| Formula | Space group | Case | lab value | Theory | Remark | Result |
|---|---|---|---|---|---|---|
| ThZnSiO | P4/nmm | - | - | HSE06 | - | atomic volume 17 Å³ per atom |
| LaCoN2 | I-42d | double counting: following, bands: r2scan, kelvin: 600 | - | r2SCAN+DMFT at 600 K | with mostly assumed scattering | paramagnetic DMFT electronic thermal conductivity at 600 K 8.7 W/mK |
| orthorhombic Ni4Nb2O9 | Pbcn, #60 | gap: HSE06, wavelength: 193, period: 100, width: 30, height: 150 | - | Meep, on r2SCAN+U with the gap of HSE06 | - | extinction ratio of the wire grid at 193 nm 38.3 dB; wire-grid transmittance T at λ = 193 nm 25 % |
| GaAl2Si2As3 | P6_3mc, #186 | - | - | r2SCAN+rVV10 | - | density 3.82 g/cm³; energy above the convex hull of competing phases 40 meV per atom; cohesive energy per atom 4.04 eV per atom |
| TiIr | Cmmm, #65 | - | TiIr (P4/mmm): volume = 14.74 Å³/atom (diffraction) | r2SCAN | - | atomic volume 15 Å³ per atom |
| LaIrSb3 | Pbcm | (211) surface | - | r2SCAN | - | vacuum work function 4.0 eV |
| HfS3 | P21/m | - | optical gap = 2.8 eV (ZrSe3 type, optical absorption) | G₀W₀@r2SCAN | - | onset energy of fast electron-initiated impact ionization (G0W0) 6.5 eV; calculated E_g (G0W0, as used in the ionization rates) 2.33 eV; onset of fast hole impact ionization (II) in one-shot GW 4.7 eV; one-shot GW lifetime of electrons 15 eV above the bottom of the conduction band 0.63 fs |
| Mg3Zr4N7 | R3, #146 | - | - | r2SCAN | - | total magnetic moment per atom 0.0 μB/atom |